First-principles data

monoclinic Ni2AlP(010) surface (P2_1/c, no. 14), 8.2 Å slab by LDA => DOS within ~0.2 eV of EF 0.535 states/eV per atom
Fe3Co4Ni5 (P2/m), Pt substituting for Ni (site 1 of 3), 1 in 10 by PBEsol => DOS within ~0.4 eV of EF 0.897 states/eV per atom, spin polarisation in the vicinity of the Fermi level -42.65 %, total spin moment per cell 34.66 Bohr magnetons, max. atomic spin moment ms 2.741 Bohr magnetons
rhombohedral Mg2TiIn3S8 (R-3m, no. 166), neutral magnesium monovacancy (V_Mg), 28-atom supercell by HSE06 => calculated width of the largest electronic gap close to EF 1.913 eV, calculated E_gap (HOMO-LUMO) 1.913 eV, total spin moment per cell 0.000 Bohr magnetons, max. atomic spin moment ms 0.000 Bohr magnetons
La2Sb (Pnma) by LDA => calculated energy gap 0.00 eV [experiment: La2Sb (I4/mmm): band gap = 0 eV (a metal, no gap)]
trigonal HgSbP(11-20) surface (P3m1, no. 156), 7.7 Å slab by HSE06 => ionisation energy 4.58 eV
tetragonal Ti2PdNi2(100) surface (P4/mbm, no. 127), 6.7 Å slab by TM (remark: doubtful: it includes the strain energy of another functional's geometry) => surface energy per unit area 2.68 J m-2
tetragonal Mg4Sc5Rh(101) surface (P4/mmm, no. 123), 9.6 Å slab by PBEsol => work function φ 3.44 eV
monoclinic Al6PAs2Sb3 (Cm, no. 8) by MACE-MPA-0 (machine-learned potential) => polycrystalline shear wave velocity 2.794 km s⁻¹, Debye temperature from elastic constants 314.7 K